Computed values

ScHf2Ru3Si3 (Amm2) by r2SCAN+rVV10 → heat of formation -0.99 eV per atom
BiSbIBr (C2/m) by r2SCAN+D4 → crystallographic density D_x 5.96 g cm⁻³
PdGeS3 (Cmmm) by DFT-r2SCAN → volume 21.8 Å³/atom
Ba4Ir4B3 (Cm) by DFT-r2SCAN → heat of formation -0.42 eV per atom
Li2Ni2TiO5 (C2) by derived from harmonic phonons (r2SCAN+U, with PBEsol+U's Born charges) → harmonic volumetric phonon heat capacity ρc_v at 298 K calculated with r²SCAN+U 3.59 MJ/(m³·K)
Sr4SnO6 (R-3c) by DFT-r2SCAN → low-frequency dielectric constant 15.2
GaSbO4 (Pmc21) by DFT-HSE06 → heat of formation -1.57 eV per atom
Nb8S (Amm2) by DFT-r2SCAN → total magnetic moment per atom 0.00 μB/atom
W3Pt (P21/m) by a learned potential, quasi-harmonic to first order, on a structure that the potential relaxed and DFT didn't → orientationally averaged coefficient of linear thermal expansion α at 300 K from a machine-learned interatomic potential 5.1 ppm/K, average coefficient of linear thermal expansion between 300 and 1000 K from a machine-learned interatomic potential 5.3 ppm/K, Grüneisen γ (300 K, ML potential) 1.89, (∂P/∂T)_V at 300 K from a machine-learned interatomic potential 4.82 MPa/K
Sc3CoC4 (Immm) by r2SCAN, from the optical spectrum → plasma frequency ω_p of the free electrons 3.18 eV
K2Sr2Pt (R-3m) by r2SCAN+rVV10 → total magnetic moment per atom 0.00 μB/atom
KBiTi2O6 (R3) by DFT-HSE06 → volume 12.4 Å³/atom
Na5CaRh2Ge2 (P4mm) by a learned potential, on a structure that the potential relaxed and DFT didn't → V_MLIP (MLIP-relaxed geometry, not DFT-relaxed) 26.56 Å³/atom, formation energy from a machine-learning potential on its own relaxed structure without DFT relaxation -0.338 eV per atom, MLIP energy above competing phases (MLIP-relaxed structure, no DFT relaxation) 72 meV per atom
CrSeBr (Pmmn) by r2SCAN, averaged at 300 K → mean hole effective mass m_h* 0.21 m₀
chalcopyrite NaPN2 (I-42d) by r2SCAN+rVV10 → volume 10.7 Å³/atom; vs measured: volume = 10.78 Å³/atom (diffraction)
double perovskite Cs2AgInF6 (Fm-3m) by DFT-HSE06 → total magnetic moment per atom 0.00 μB/atom
NaLi2NbS4 (I-42m) by DFT-r2SCAN → heat of formation -1.32 eV per atom
PdCuZn2 (Fm-3m) by DFT-r2SCAN → crystallographic density D_x 9.39 g cm⁻³, E_hull (compound itself excluded from the hull) 25 meV per atom, cohesive energy E_c 3.06 eV per atom, D(E_F) 0.30 per eV per atom
(H3O)MgF3 (R3) by PBEsol, for one domain at 0 K → magnitude of the longitudinal piezoelectric coefficient d_33 along c 2.5 pC/N
AuTeBr7 (Cm) by r2SCAN+D4 → NQR transition frequency ν(⁷⁹Br) 259.0 MHz
KAuBr4 (I4/mcm) by r2SCAN+rVV10 → total magnetic moment per atom 0.00 μB/atom
ScPd5H3 (Amm2) by DFT-PBEsol → heat of formation -0.50 eV per atom
Ge2(OH)Br (Cm) by r2SCAN+rVV10 → heat of formation -0.62 eV per atom
ZrSCl (Pmmn) by DFT-PBEsol → heat of formation -1.80 eV per atom
NH4NO3 (Cmm2) by optB86b-vdW → heat of formation -0.54 eV per atom; vs measured: NH4NO3 (solid, Pmmn): formation enthalpy = -367.9 kJ/mol, or -0.4237 eV/atom (288 K)
Hg2I3Br (Cm) by r2SCAN+rVV10 → total magnetic moment per atom 0.00 μB/atom
Hg2SnCl6 (C2/m) by r2SCAN+rVV10 → volume 26.6 Å³/atom
ordered Mg0.5Zn0.5O (I41/amd) by DFT-PBE → volume 9.9 Å³/atom
KGe5As5P2 (C2/m) by DFT-HSE06 → calculated band-gap energy 1.29 eV
Hg3Ta2F12 (C2/m) by HSE06, of the electrons alone, at long wavelengths → birefringence Δn 0.334, refractive index 1.490
NbOCl3 (P-421m) by DFT-r2SCAN → ion-clamped dielectric constant 3.85
In2TeSe2 (Cc) by r2SCAN+rVV10 → crystallographic density D_x 5.43 g cm⁻³, E_hull (compound itself excluded from the hull) 14 meV per atom, cohesive energy E_c 3.21 eV per atom